First-principles data

[DFT (r2SCAN)] CdGeMoO6 [P3]: net spin moment = 0.00 μB/atom
[DFT (PBEsol)] CaNiPd2 [P4/mmm]: net spin moment = 0.18 μB/atom
[DFT (r2SCAN)] W7Al [P4/mmm]: net spin moment = 0.00 μB/atom
[r²SCAN+rVV10] AgBi3 [#62]: net spin moment = 0.00 μB/atom
[r²SCAN+U] lanthanum nickel manganite (La2NiMnO6) [#14]: net spin moment = 0.50 μB/atom; vs experiment: saturation moment per atom = 0.424 μB (polycrystal, magnetisation at 5 K and 5 T)
[r²SCAN+rVV10] CuPCl [Cmcm]: net spin moment = 0.00 μB/atom
[DFT (r2SCAN)] Pt2In3Al2 [#71]: net spin moment = 0.00 μB/atom
[r²SCAN+rVV10] LiCr4Se5 [#87]: net spin moment = 1.50 μB/atom
[r²SCAN+rVV10] TiSnO4 [#65]: net spin moment = 0.00 μB/atom
[r²SCAN+rVV10] SnSe3 [I4/mmm]: net spin moment = 0.00 μB/atom
[DFT (r2SCAN)] In2MoO5 [#9]: net spin moment = 0.00 μB/atom
[DFT (r2SCAN)] ScCo2Si [#225]: net spin moment = 0.00 μB/atom
[r²SCAN+rVV10] Mo3Bi [#12]: net spin moment = 0.00 μB/atom
[r²SCAN+rVV10] InZr3N5 [#2]: net spin moment = 0.00 μB/atom
[r²SCAN+U] Li4Ni3Pd3Nb2O16 [#1]: net spin moment = 0.00 μB/atom
[DFT (r2SCAN)] Bi5Fe7O18 [#5]: net spin moment = 0.17 μB/atom
[DFT (r2SCAN)] W4Al [I4/m]: net spin moment = 0.00 μB/atom
[DFT (r2SCAN)] Co3Ni7 [#12]: net spin moment = 1.08 μB/atom
[DFT (r2SCAN)] Cu3InO3 [#194]: net spin moment = 0.00 μB/atom
[r²SCAN+rVV10] MgAlPO [#33]: net spin moment = 0.00 μB/atom
[DFT (r2SCAN)] V2NiCu [#131]: net spin moment = 0.00 μB/atom
[DFT (r2SCAN)] Ga5C [P-6m2]: net spin moment = 0.00 μB/atom
[r²SCAN+rVV10] B2 RuGa: net spin moment = 0.00 μB/atom
[r²SCAN+rVV10] BiGaO2(CO3) [#2]: net spin moment = 0.00 μB/atom